First-principles data

Task: estimate the r2SCAN result for the (1 1 1) facet of Rh3YC in Pm-3m, no. 221.
Answer: vacuum work function 4.45 eV

Task: estimate the PBEsol with the coupling to phonons result for RhNiH2 in R-3m, no. 166.
Answer: electronic specific heat coefficient γ 7.34 mJ/(mol K²)

Task: estimate the r2SCAN result for GaAc2LuO6 in Fm-3m, no. 225.
Answer: formation energy per atom -3.28 eV atom⁻¹

Task: estimate the Boltzmann equation in PET-MAD, on a structure that the potential relaxed and DFT didn't result for KAl2TaO6 in R-3 (temperature: 300).
Answer: κC/(κP + κC) at 300 K (phonon BTE, ML potential) 8 %, four-phonon scattering fraction for heat-carrying phonons at 300 K (BTE, MLIP) 6 % and thermal-conductivity-weighted median phonon mean free path at 300 K from the BTE with a machine-learning interatomic potential 18.1 nm

Q: What does r2SCAN give for MnSr3N3 in P63/m, no. 176?
A: The largest site-resolved magnetic moment is 1.29 Bohr magnetons and the magnitude of the spin polarization at the Fermi level is 99 %.

Task: estimate the r2SCAN+rVV10 result for NaIrS2 in P63/mmc.
Answer: calculated Eg^dir 1.29 eV

Q: What does r2SCAN give for ordered Na0.625Li0.375NbO3 in R3, no. 146?
A: The formation energy per atom is -2.75 eV atom⁻¹.

Task: estimate the r2SCAN result for BaAl2O4 (barium aluminate) in I-4, no. 82.
Answer: maximum thickness-mode coupling k_t² for longitudinal bulk acoustic waves 3.2 %, maximum longitudinal piezoelectric stress coefficient 0.49 C/m², maximum e31,f 0.80 C/m², maximum piezoelectric energy-harvesting FOM (e31,f)²/(ε_0ε_r) 7.3 GPa, hydrostatic piezoelectric charge coefficient 0.0 pC/N and largest squared coupling factor of the thickness-shear mode 10.5 %

Task: estimate the rev-vdW-DF2 result for MgSrSi in P4/nmm, no. 129.
Answer: formation energy per atom -0.44 eV atom⁻¹

Task: estimate the r2SCAN+rVV10 result for Cs2GeBr4 in Cmcm, no. 63.
Answer: magnetization M 0.00 μB per atom

Task: estimate the PBEsol result for TaHfB3 in Cmcm, no. 63.
Answer: formation energy per atom -0.32 eV atom⁻¹

Q: What does PBEsol, Reuss's bound at 300 K give for beta′-ZnAu?
A: The BR (300 K, PBEsol) is 128 GPa.
Experiment gives ZnAu (Pm-3m) a bulk modulus of 122 GPa (neutron scattering in a pressure cell).

Task: estimate the r2SCAN result for NaLiB2O4 in R3.
Answer: formation energy per atom -2.45 eV atom⁻¹

Task: estimate the r2SCAN result for AuCuCl4 in C2/c, no. 15.
Answer: conduction-band effective mass 1.20 m₀

Q: What does r2SCAN give for 2H-niobium disulfide (NM calculation)?
A: The atomic volume is 20.2 Å³/atom.

Q: What does r2SCAN+rVV10 give for SnCsBrCl2 in P4/mbm, no. 127?
A: The average effective mass of the heavier carrier is 0.17 m₀.

Task: estimate the HSE06 result for SnHgLi2Te4 in I-4, no. 82.
Answer: calculated bandgap energy 1.78 eV

Q: What does HSE06 give for ZnSb2 in C2221, no. 20?
A: The calculated bandgap energy is 1.17 eV.

Task: estimate the r2SCAN+rVV10 result for RbAsF6 (rubidium hexafluoroarsenate) in R-3, no. 148.
Answer: calculated density 3.98 g/cm³, energy relative to the most stable decomposition products -267 meV per atom and cohesive energy of the solid 3.85 eV atom⁻¹

Task: estimate the r2SCAN result for AlNaSi2S6 in Cc, no. 9.
Answer: B 22 GPa, shear modulus of elasticity 9 GPa and modulus of elasticity 24 GPa

Task: estimate the r2SCAN result for PtBa3N in Cmcm, no. 63.
Answer: atomic volume 29.7 Å³/atom

Task: estimate the HSE06 result for Ni3Na2S4 in Fddd, no. 70.
Answer: calculated Eg^dir 2.06 eV

Task: estimate the r2SCAN+D4 result for Ga2Se5 in P21, no. 4.
Answer: calculated density 4.57 g/cm³

Q: What does HSE06 give for SnCdBi2O6 in R3, no. 146?
A: The calculated Eg^dir is 4.40 eV, the calculated density is 8.38 g/cm³ and the energy relative to the most stable decomposition products is 48 meV per atom.

Task: estimate the HSE06 result for KInC2O6 in C2/c.
Answer: formation energy per atom -1.21 eV atom⁻¹

Task: estimate the r2SCAN result for CoGe (cobalt monogermanide) in P6/mmm, no. 191.
Answer: calculated density 8.11 g/cm³, energy relative to the most stable decomposition products 42 meV per atom, cohesive energy of the solid 4.37 eV atom⁻¹ and density of states at the Fermi level 0.33 per eV per atom
As measured, CoGe (Ni3Sn4 type, C2/m) has a density of 8.24 g/cm³ (pycnometric).

Q: What does r2SCAN+rVV10 give for HgTl2GeS4 in I-42m, no. 121?
A: The formation energy per atom is -0.43 eV atom⁻¹.

Q: What does r2SCAN+rVV10 give for NaScC2N4 in P2/m, no. 10 (remark: without LO-TO splitting)?
A: The highest Γ-point phonon frequency is 2082 cm-1.

Q: What does r2SCAN+rVV10 give for chalcopyrite cadmium tin arsenide in I-42d, no. 122?
A: The calculated bandgap energy is 0.00 eV.
In experiments on it, the band gap is 0.26 eV (chalcopyrite, 0 K).

Task: estimate the r2SCAN+rVV10 result for inverse perovskite Sr3SbN.
Answer: calculated density 4.81 g/cm³, energy relative to the most stable decomposition products -105 meV per atom and cohesive energy of the solid 3.85 eV atom⁻¹

Q: What does r2SCAN+rVV10 give for MgBaAs2O7 in P21/c, no. 14?
A: The magnetization M is 0.00 μB per atom.

Q: What does PBEsol give for SnAgCa in Pnma, no. 62?
A: The mean linear thermal expansion coefficient at 300 K (full QHA, PBEsol) is 18.8 10⁻⁶/K, the PBEsol thermal expansion mode cancellation ratio −α_neg/α_pos at 300 K is 0.0 % and the PBEsol thermal expansion mismatch with 21 × 10⁻⁶/K (average linear coefficient at 300 K) is 3.9 10⁻⁶/K.